Calculated properties

With r²SCAN, we obtain for RbZn2(HPO4)(PO4) (#2) (remark: without LO-TO splitting) a highest phonon wavenumber at q = 0 (without LO–TO splitting) of 3042 cm⁻¹.
With r2SCAN+U, we obtain for SnW(PO4)2 (#12) (remark: has imaginary modes; without LO-TO splitting) a highest phonon wavenumber at q = 0 (without LO–TO splitting) of 1179 cm⁻¹.
Calculations on Na2BSO4F3 (#2) with r²SCAN (remark: without LO-TO splitting) yield a highest phonon wavenumber at q = 0 (without LO–TO splitting) of 1243 cm⁻¹. In the lab, it shows a highest zone-centre phonon of 1236 cm⁻¹ (powder, FT-IR).
With r²SCAN, we obtain for In2CrTeO8 (#65) (remark: without LO-TO splitting) a highest phonon wavenumber at q = 0 (without LO–TO splitting) of 777 cm⁻¹.
Calculations on GdNi2Sn2 intermetallic (#129) with r²SCAN (remark: has imaginary modes; without LO-TO splitting) yield a highest phonon wavenumber at q = 0 (without LO–TO splitting) of 248 cm⁻¹.
Calculations on nickel cobalt vanadium sulfide (NiCo4VS8) (#160) with r²SCAN (remark: without LO-TO splitting) yield a highest phonon wavenumber at q = 0 (without LO–TO splitting) of 518 cm⁻¹.
With r2SCAN+rVV10, we obtain for francium beryllium telluride (Fr2BeTe2) (#72) (remark: without LO-TO splitting) a highest phonon wavenumber at q = 0 (without LO–TO splitting) of 429 cm⁻¹.
With r²SCAN, we obtain for Bi2WO6 (bismuth tungstate) (#41) (remark: has imaginary modes; without LO-TO splitting) a highest phonon wavenumber at q = 0 (without LO–TO splitting) of 989 cm⁻¹. Experiment gives Bi2WO6 (orthorhombic Aurivillius, Pca21) a highest zone-centre phonon of 816 cm⁻¹ (powder, 300 K, Raman).
With r²SCAN, we obtain for barium silver gallium fluoride (BaAg2GaF8) (#2) (remark: without LO-TO splitting) a highest phonon wavenumber at q = 0 (without LO–TO splitting) of 535 cm⁻¹.
Calculations on lithium chromium bromide (Li5CrBr8) (#65) with r2SCAN+U (remark: without LO-TO splitting) yield a highest phonon wavenumber at q = 0 (without LO–TO splitting) of 337 cm⁻¹.
With r²SCAN, we obtain for BiCuW2O8 (P-1) (remark: without LO-TO splitting) a highest phonon wavenumber at q = 0 (without LO–TO splitting) of 891 cm⁻¹.
With r²SCAN, we obtain for ordered TiGe0.25Si1.75 (#24) (remark: without LO-TO splitting) a highest phonon wavenumber at q = 0 (without LO–TO splitting) of 428 cm⁻¹.
Calculations on MgCrSF5 (#2) with r2SCAN+U (remark: without LO-TO splitting) yield a highest phonon wavenumber at q = 0 (without LO–TO splitting) of 713 cm⁻¹.
Calculations on BaGa2SiO6 (C2/c) with r²SCAN (remark: without LO-TO splitting) yield a highest phonon wavenumber at q = 0 (without LO–TO splitting) of 1047 cm⁻¹.
With r2SCAN+rVV10, we obtain for BiN2F3 (#11) (remark: without LO-TO splitting) a highest phonon wavenumber at q = 0 (without LO–TO splitting) of 2406 cm⁻¹.
Calculations on CaIrSiO6 (#163) with r²SCAN (remark: without LO-TO splitting) yield a highest phonon wavenumber at q = 0 (without LO–TO splitting) of 760 cm⁻¹.
Calculations on InRhO3 perovskite with r²SCAN (remark: without LO-TO splitting) yield a highest phonon wavenumber at q = 0 (without LO–TO splitting) of 653 cm⁻¹.
Calculations on SrCu2SnSe4 (copper strontium tin selenide) (#23) with r2SCAN+rVV10 (remark: has imaginary modes; without LO-TO splitting) yield a highest phonon wavenumber at q = 0 (without LO–TO splitting) of 271 cm⁻¹.
Calculations on strontium indium rhodium oxide (Sr3InRhO6) (#167) with r²SCAN (remark: without LO-TO splitting) yield a highest phonon wavenumber at q = 0 (without LO–TO splitting) of 578 cm⁻¹.
With r2SCAN+rVV10, we obtain for TeSe5 (#5) (remark: without LO-TO splitting) a highest phonon wavenumber at q = 0 (without LO–TO splitting) of 230 cm⁻¹.
With r2SCAN+rVV10, we obtain for rubidium gold sulfide (RbAu3S2) (#164) (remark: without LO-TO splitting) a highest phonon wavenumber at q = 0 (without LO–TO splitting) of 340 cm⁻¹.
Calculations on calcium bismuth titanium oxide (CaBiTiO5) (#14) with r²SCAN (remark: has imaginary modes; without LO-TO splitting) yield a highest phonon wavenumber at q = 0 (without LO–TO splitting) of 741 cm⁻¹.
Calculations on CoTeSe2 (#11) with r2SCAN+rVV10 (remark: without LO-TO splitting) yield a highest phonon wavenumber at q = 0 (without LO–TO splitting) of 266 cm⁻¹.
With r²SCAN, we obtain for erbium sulfide (ErS2) (#14) (remark: without LO-TO splitting) a highest phonon wavenumber at q = 0 (without LO–TO splitting) of 400 cm⁻¹.
Calculations on barium strontium calcium sulfide (Ba3Sr2CaS6) (#12) with r2SCAN+rVV10 (remark: without LO-TO splitting) yield a highest phonon wavenumber at q = 0 (without LO–TO splitting) of 247 cm⁻¹.
With r2SCAN+rVV10, we obtain for CuC10N3H9Cl2 (#5) (remark: without LO-TO splitting) a highest phonon wavenumber at q = 0 (without LO–TO splitting) of 3425 cm⁻¹.
Calculations on LiOsO3 (lithium osmate) (#167) with r²SCAN (remark: has imaginary modes; without LO-TO splitting) yield a highest phonon wavenumber at q = 0 (without LO–TO splitting) of 781 cm⁻¹.
Calculations on YMnF5 (C2/c) with r2SCAN+U (remark: without LO-TO splitting) yield a highest phonon wavenumber at q = 0 (without LO–TO splitting) of 530 cm⁻¹.
With r2SCAN+U, we obtain for barium cobalt fluoride (Ba2CoF6) (#2) (remark: without LO-TO splitting) a highest phonon wavenumber at q = 0 (without LO–TO splitting) of 479 cm⁻¹.
Calculations on silver nickel fluoride (Ag3Ni2F7) (#139) with r2SCAN+U (remark: has imaginary modes; without LO-TO splitting) yield a highest phonon wavenumber at q = 0 (without LO–TO splitting) of 511 cm⁻¹.
Calculations on YAlTeO6 (#163) with r²SCAN (remark: without LO-TO splitting) yield a highest phonon wavenumber at q = 0 (without LO–TO splitting) of 790 cm⁻¹.
With r2SCAN+rVV10, we obtain for Sc2GeSe4 (#227) (remark: without LO-TO splitting) a highest phonon wavenumber at q = 0 (without LO–TO splitting) of 286 cm⁻¹.